Sn5Ge3O8 (I4mm, #107), on the lattice of Pb5Ge3O8; DFT (r2SCAN); strong-absorption onset (α = 10 μm⁻¹) 2.830 eV; reflectivity at 589 nm 23.15 %; RI at 589 nm 2.855; 589 nm extinction coefficient 0.016; RI at 193 nm 1.418; 193 nm extinction coefficient 1.247
Al3AuO6 (P-1, #2), at 2 GPa; hybrid DFT (HSE06); strong-absorption onset (α = 10 μm⁻¹) 3.976 eV; reflectivity at 589 nm 11.90 %; RI at 589 nm 2.053; 589 nm extinction coefficient 0.000; RI at 193 nm 1.929; 193 nm extinction coefficient 0.631
HfZrSi2C4 (P3m1), +4.5% biaxial strain in the (0001) plane; DFT-PBEsol; strong-absorption onset (α = 10 μm⁻¹) 1.188 eV; reflectivity at 589 nm 31.57 %; RI at 589 nm 3.415; 589 nm extinction coefficient 0.687; RI at 193 nm 1.880; 193 nm extinction coefficient 2.459
BaSr4SnS6 (C2/m, #12); sX-LDA; strong-absorption onset (α = 10 μm⁻¹) 3.299 eV; reflectivity at 589 nm 18.94 %; RI at 589 nm 2.541; 589 nm extinction coefficient 0.000; RI at 193 nm 1.947; 193 nm extinction coefficient 1.192
SrCuSF (P4/nmm), -1.2% uniaxial strain along [001]; hybrid DFT (HSE06); strong-absorption onset (α = 10 μm⁻¹) 3.869 eV; reflectivity at 589 nm 14.34 %; RI at 589 nm 2.219; 589 nm extinction coefficient 0.000; RI at 193 nm 2.287; 193 nm extinction coefficient 1.106
CuGa4AlTe8 (P-42m), +3% uniaxial strain along [001], other dimensions held; DFT-PBEsol; strong-absorption onset (α = 10 μm⁻¹) 1.514 eV; reflectivity at 589 nm 37.86 %; RI at 589 nm 3.877; 589 nm extinction coefficient 1.083; RI at 193 nm 1.229; 193 nm extinction coefficient 2.251
tetragonal SrSnO3 (I4/mcm), -3.6% uniaxial strain along [110]; revM06; strong-absorption onset (α = 10 μm⁻¹) 6.826 eV; reflectivity at 589 nm 7.799 %; RI at 589 nm 1.775; 589 nm extinction coefficient 0.000; RI at 193 nm 2.063; 193 nm extinction coefficient 0.030
BaCaAl4O8 (Pm, #6), -2.25% biaxial strain in the (100) plane, other dimensions held; EV93; strong-absorption onset (α = 10 μm⁻¹) 6.069 eV; reflectivity at 589 nm 8.839 %; RI at 589 nm 1.846; 589 nm extinction coefficient 0.000; RI at 193 nm 2.210; 193 nm extinction coefficient 0.225
HfS2 (P6_3/mmc, #194); r2SCAN+rVV10; strong-absorption onset (α = 10 μm⁻¹) 1.710 eV; reflectivity at 589 nm 31.95 %; RI at 589 nm 3.248; 589 nm extinction coefficient 1.022; RI at 193 nm 2.532; 193 nm extinction coefficient 1.672 [expt.: HfS2 (P-3m1): refractive index 2.49]
InAl2As3 (Cm, #8), Imm2 order; mBJ; strong-absorption onset (α = 10 μm⁻¹) 2.833 eV; reflectivity at 589 nm 29.65 %; RI at 589 nm 3.391; 589 nm extinction coefficient 0.041; RI at 193 nm 1.417; 193 nm extinction coefficient 2.612
Mg2Hg2Zn3CdS8 (Pm); optPBE-vdW; strong-absorption onset (α = 10 μm⁻¹) 2.805 eV; reflectivity at 589 nm 21.09 %; RI at 589 nm 2.667; 589 nm extinction coefficient 0.268; RI at 193 nm 2.462; 193 nm extinction coefficient 1.756
AuBSe2 (I-42d, #122); DD-r2SCANH; strong-absorption onset (α = 10 μm⁻¹) 2.611 eV; reflectivity at 589 nm 32.41 %; RI at 589 nm 3.638; 589 nm extinction coefficient 0.134; RI at 193 nm 2.147; 193 nm extinction coefficient 1.508
AgAlO2 (Pna2_1, #33); DFT-PBEsol; strong-absorption onset (α = 10 μm⁻¹) 3.486 eV; reflectivity at 589 nm 13.40 %; RI at 589 nm 2.135; 589 nm extinction coefficient 0.182; RI at 193 nm 2.026; 193 nm extinction coefficient 0.886
TeO2H2 (P4/mmm, #123), on the lattice of TeO2F2; rev-vdW-DF2; strong-absorption onset (α = 10 μm⁻¹) 4.693 eV; reflectivity at 589 nm 7.416 %; RI at 589 nm 1.743; 589 nm extinction coefficient 0.080; RI at 193 nm 1.743; 193 nm extinction coefficient 0.651
SrAsH (R3m); DFT-PBEsol; strong-absorption onset (α = 10 μm⁻¹) 1.673 eV; reflectivity at 589 nm 33.60 %; RI at 589 nm 3.479; 589 nm extinction coefficient 0.947; RI at 193 nm 1.695; 193 nm extinction coefficient 1.865
PbFCl-type BiOBr, -3% biaxial strain in the (001) plane; DFT (LDA); strong-absorption onset (α = 10 μm⁻¹) 3.511 eV; reflectivity at 589 nm 23.12 %; RI at 589 nm 2.852; 589 nm extinction coefficient 0.000; RI at 193 nm 1.692; 193 nm extinction coefficient 2.136 [expt.: BiOBr (layered BiOBr, P4/nmm): refractive index 2.2 (nanostructure, at 1550 nm, in the basal plane, spectral ellipsometry)]
CdZn3O4 (P-4m2, #115), -1.5% biaxial strain in the (001) plane; PBE0; strong-absorption onset (α = 10 μm⁻¹) 2.670 eV; reflectivity at 589 nm 12.78 %; RI at 589 nm 2.113; 589 nm extinction coefficient 0.000; RI at 193 nm 1.843; 193 nm extinction coefficient 0.390
BaPbAl4Se4Te4 (C222, #21); HSE12; strong-absorption onset (α = 10 μm⁻¹) 3.413 eV; reflectivity at 589 nm 21.39 %; RI at 589 nm 2.720; 589 nm extinction coefficient 0.000; RI at 193 nm 2.186; 193 nm extinction coefficient 2.036
CsKTeF6 (P312, #149), +3.6% shear strain between [0001] and [11-20]; hybrid DFT (HSE06); strong-absorption onset (α = 10 μm⁻¹) 5.549 eV; reflectivity at 589 nm 3.564 %; RI at 589 nm 1.466; 589 nm extinction coefficient 0.000; RI at 193 nm 1.048; 193 nm extinction coefficient 1.239
CsCl-type SrTe (Pm-3m); DFT-PBEsol; strong-absorption onset (α = 10 μm⁻¹) 1.754 eV; reflectivity at 589 nm 30.61 %; RI at 589 nm 3.316; 589 nm extinction coefficient 0.700; RI at 193 nm 1.299; 193 nm extinction coefficient 2.351 [expt.: SrTe (Fm-3m): refractive index 2.408 (at 589 nm)]
MoWS4 (P-6m2, #187); hybrid DFT (HSE06); strong-absorption onset (α = 10 μm⁻¹) 2.316 eV; reflectivity at 589 nm 38.85 %; RI at 589 nm 4.307; 589 nm extinction coefficient 0.086; RI at 193 nm 2.183; 193 nm extinction coefficient 2.626
MgCu2F8 (I422, #97); hybrid DFT (HSE06); strong-absorption onset (α = 10 μm⁻¹) 3.819 eV; reflectivity at 589 nm 6.896 %; RI at 589 nm 1.712; 589 nm extinction coefficient 0.000; RI at 193 nm 1.224; 193 nm extinction coefficient 1.231
LaScAl2O6 (P-3m1, #164); DFT-PBEsol; strong-absorption onset (α = 10 μm⁻¹) 4.199 eV; reflectivity at 589 nm 13.33 %; RI at 589 nm 2.150; 589 nm extinction coefficient 0.000; RI at 193 nm 2.519; 193 nm extinction coefficient 1.009
Pb3CdS4 (P-43m); TASK; strong-absorption onset (α = 10 μm⁻¹) 3.202 eV; reflectivity at 589 nm 17.60 %; RI at 589 nm 2.446; 589 nm extinction coefficient 0.000; RI at 193 nm 1.557; 193 nm extinction coefficient 2.227